DFT results

Crystal	Symmetry	Case	Method	Remark	Result	experiment
WNb	Cmmm	-	PET-MAD-S 1.6 (machine-learned potential)	-	lowest zone-centre optic mode frequency (negative when imaginary) 145.8 cm^-1	-
ordered Mg0.5Zn0.5S0.25Te0.75	Pm	+1.6% biaxial strain parallel to (001), zero out-of-plane strain	GGA-PBEsol	-	mean nearest-neighbor separation 2.574 Å; shortest Mg–X distance (X in the first shell) 2.508 Å; maximum first-shell Mg–neighbour separation r_max 2.777 Å	-
GeSiO4	Cmmm	+3.38% shear strain between [001] and [100]	rigid-ion Morse (force field)	-	lowest zone-centre optic mode frequency (negative when imaginary) 186.8 cm^-1	-
CdSnO3	R32	+2.25% uniaxial strain along [1-100]	HSE06@PBE	-	calculated band gap Eg 1.99 eV	unstrained CdSnO3 (Pnma): band gap = 3.0 eV (powder)
silicon carbide	P3m1	biaxially strained by +0.75% in the (0001) plane	GFN1-xTB (tight binding)	-	atomic volume 11.4 Å³ per atom	unstrained SiC (R3m): volume = 10.34 Å³/atom (diffraction)
NbAs	I41md	+2% biaxial strain in the (110) plane	HSE	doubtful: the step to a band edge, which was taken from another method's bands, may not hold here	calculated band gap Eg 0.00 eV	unstrained NbAs (I41md): band gap = 0 eV (a metal, no gap)
Y2Lu5GaN8	P4/mmm	-	GGA-PBEsol	-	Voigt–Reuss–Hill shear modulus 134.0 GPa; Hill Young's modulus EH 321.6 GPa; elastic stiffness coefficient c11 360.9 GPa; elastic stiffness coefficient c12 79.91 GPa; elastic stiffness coefficient c13 90.83 GPa; elastic stiffness coefficient c33 362.1 GPa	-
ordered InCl0.5Br0.5	P4/mmm	-	GGA-PBEsol	-	calculated min. direct gap 1.021 eV	-
CdHgZnTe3	P3m1	-	r²SCAN	without LO-TO splitting	highest phonon wavenumber at q = 0 (without LO–TO splitting) 175 cm^-1	-
ordered Sn0.5Ge0.5Sb2Te4	-	2D slab, strained +1% along both in-plane axes	HSE	-	electron affinity χ 4.22 eV	-
SrTi2GeO6	P4/mmm	-	LDA	-	calculated min. direct gap 2.069 eV	-
rock-salt lead(II) selenide	-	uniaxially strained by +0.8% along [110]	GGA-PBEsol	-	volumetric mass density 8.336 g/cm3; mean nearest-neighbor separation 3.051 Å; shortest Se–X distance (X in the first shell) 3.051 Å; maximum first-shell Se–neighbour separation r_max 3.057 Å; ⟨ε⊥⟩ -0.257 %	unstrained PbSe (cubic, Fm-3m): density = 8.15 g/cm³
SbBr4	Cmmm	-	PBE+D3(BJ)	doubtful	DOS within ~0.4 eV of EF 0.240 states/eV per atom	-
Li2NbBiO6	R3	-	MACE-MPA-0 (machine-learned potential)	-	heat of formation -1.96 eV per atom	-
ordered Mo0.75W0.25S1.25Se0.75	P3m1	biaxially strained by +0.8% in the (0001) plane	HSE06@PBE	-	calculated min. direct gap 1.911 eV	-
ordered Al0.5Ga0.5P0.5As0.5	Pmc21	under 2 GPa	GGA-PBEsol	doubtful: the k-points may have missed a band edge, or a crossing of bands	calculated band gap Eg 1.04 eV	-